DFT results

Hf2N2Se in P6_3/mmc, +0.8% biaxial strain in the (0001) plane
functional: MS0
atomic volume: 15 Å³ per atom

InPd5 in C2/m
functional: PET-OMat-S (machine-learned potential)
atomic volume: 16 Å³ per atom

chromium diarsenide in Pnn2, at 10 GPa
functional: MACE-MPA-0+D3(BJ) (machine-learned potential)
remark: doubtful: it relaxed to a cell whose proportions differ from the given one's by over 8%
atomic volume: 15 Å³ per atom

Sn4AgRu2 in R-3m
functional: r2SCAN
atomic volume: 21 Å³ per atom

NbAlPb2O6 in Fm-3m, +1.2% uniaxial strain along [110]
functional: r2SCAN
atomic volume: 12 Å³ per atom

Au3BiSe4 in I-42m
functional: PBEsol
atomic volume: 27 Å³ per atom

CrCuTe2 in R-3m
functional: PBEsol
atomic volume: 26 Å³ per atom

AlAgSeSO8 in C2/m, C2/m order with 100% unlike pairs
functional: HSE06
atomic volume: 13 Å³ per atom

AlCuNiPt in Pmmm
functional: optPBE-vdW
atomic volume: 13 Å³ per atom

sulfurous anhydride in P2_1, at 1.5 GPa
functional: r2SCAN+D3(BJ)
atomic volume: 16 Å³ per atom
expt.: SO2 (Aea2) at ambient pressure: volume = 18.45 Å³/atom (143 K, diffraction)

Ni2Cu2PtFe2 in C2/m
functional: MACE-MPA-0 (machine-learned potential)
atomic volume: 12 Å³ per atom

C20H16Br4FeS8Se8 in P-1, -2.4% biaxial strain in the (010) plane
functional: r2SCAN+D3(BJ)
atomic volume: 15 Å³ per atom